Computed values

Formula	Symmetry	System	Functional	Result	experiment
CuSnF8	C2/m	-	optB86b-vdW	formation enthalpy -1.75 eV per atom	-
hexagonal CaRu3Ge2	P6/mmm	-	r²SCAN	crystallographic density Dx 7.90 g cm⁻³; signed distance to the hull of all other phases (positive above) 197 meV atom⁻¹; cohesive energy 5.06 eV per atom; total DOS at the Fermi energy 0.77 per eV per atom	-
orthorhombic NaLi2GaP2	Pmc21	-	r2SCAN+rVV10	atomic volume 16.6 Å³ per atom	-
orthorhombic YMnV2O6	Pmc21	-	r²SCAN	crystallographic density Dx 5.38 g cm⁻³; signed distance to the hull of all other phases (positive above) 29 meV atom⁻¹; cohesive energy 6.21 eV per atom; total DOS at the Fermi energy 0.21 per eV per atom	-
trigonal Bi2Ge2Te5	P3m1	-	r²SCAN	formation enthalpy -0.14 eV per atom	Bi2Ge2Te5 (P-3m1): formation enthalpy -210 kJ/mol (powder, 298 K, EMF of concentration cells)
tetragonal TlAu2I3	P-421m	-	r2SCAN+rVV10	net magnetic moment μ 0.00 Bohr magnetons per atom	-
monoclinic Ba2SrWO6	C2	-	HSEsol	net magnetic moment μ 0.00 Bohr magnetons per atom	-
monoclinic ThGeN3	P21/c	-	r²SCAN	atomic volume 12.9 Å³ per atom	-
monoclinic FeP2O4F4	C2	-	r2SCAN+U	calculated bandgap 3.32 eV	-
tetragonal LaIr3PtBe4	P4/nmm	-	r²SCAN	atomic volume 13.8 Å³ per atom	-
tetragonal CaYFe2Ni2Ge2Si2	P-4m2	double counting: fixed, kelvin: 600	PBEsol+DMFT at 600 K with a fixed double counting	magnetic-ion contribution to the states at the poorer edge of the DMFT gap (0 if there is no gap or a wide band sets it) 0.0 %	-
monoclinic CsSbP2S6	P21	-	PBE	crystallographic density Dx 2.83 g cm⁻³; signed distance to the hull of all other phases (positive above) -20 meV atom⁻¹; cohesive energy 3.38 eV per atom	-